Q: What does r2SCAN meta-GGA give for a neutral C vacancy (site 3 of 3) in Zr8C3N5 (space group P1) (32-atom cell)?
A: The density of states N(E) averaged over approximately EF ± 0.4 eV is 0.261 states/eV per atom.

Task: estimate the PET-OMat-S+D3(BJ) (machine-learned potential) result for Cd2Al3GaSe8 (space group #5).
Answer: GH 20.66 GPa, aggregate Young's modulus Y (VRH) 52.56 GPa, highest Γ-point phonon frequency of the simulation cell 386.6 cm-1, alloy formation enthalpy from the I-4 parent compounds CdGa2Se4 and CdAl2Se4 -0.041 meV per atom, Poisson's ratio (Voigt–Reuss–Hill average) 0.272 and aggregate compressional wave velocity VP 3.743 km s⁻¹

Task: estimate the HSE06@PBE result for a two-dimensional (2D) nanosheet of NbS2Cl2 (space group #12) (number of layers: 2).
Answer: ionization potential (IP) 5.9 eV

Q: What does r2SCAN+D3(BJ) give for Bi2Sb2S3Te3 (space group #8)?
A: The computed maximum bandgap in the neighbourhood of the Fermi energy is 0.516 eV and the computed energy gap between occupied and unoccupied states is 0.516 eV.

Task: estimate the DFT (PBEsol) result for HfNbN2 (space group #187).
Answer: average volume per atom 11 Å³ per atom

Q: What does DFT (PBEsol) give for rhombohedral sodium niobate (space group #161)?
A: The electron band mass is 0.82 mₑ.

Experimentally, Si (Fd-3m) has a volume of 20.02 Å³/atom (300 K, diffraction).
Q: What does PET-OMat-S (machine-learned potential) give for silicon (Si)?
A: The average volume per atom is 20 Å³ per atom.

Q: What does DFT (PBE) give for a two-dimensional (2D) nanosheet of tantalum diselenide (TaSe2)?
A: The E_vac − EF is 5.4 eV.

Q: What does DFT (PBE) give for ordered Ge0.4Si0.6 (space group #12)?
A: The minimum pair distance r_min (H atoms omitted) is 2.374 angstrom.

Q: What does DFT (PBEsol) give for a neutral In monovacancy (V_{In}) in CuPt-type In0.5Ga0.5As (28 atoms per supercell) (remark: doubtful)?
A: The net spin magnetization integrated over the cell is 0.172 μ_B and the highest spin moment of any atom is 0.030 μ_B.

Q: What does DFT (PBEsol) give for Ga2AlInO6 (space group R3)?
A: The bulk modulus B0 is 203 GPa.

Task: estimate the SevenNet-0 (machine-learned potential) result for SnSi2Ge3 (space group I-4m2).
Answer: softest optical mode frequency at q = 0 (negative if unstable) 63.02 cm-1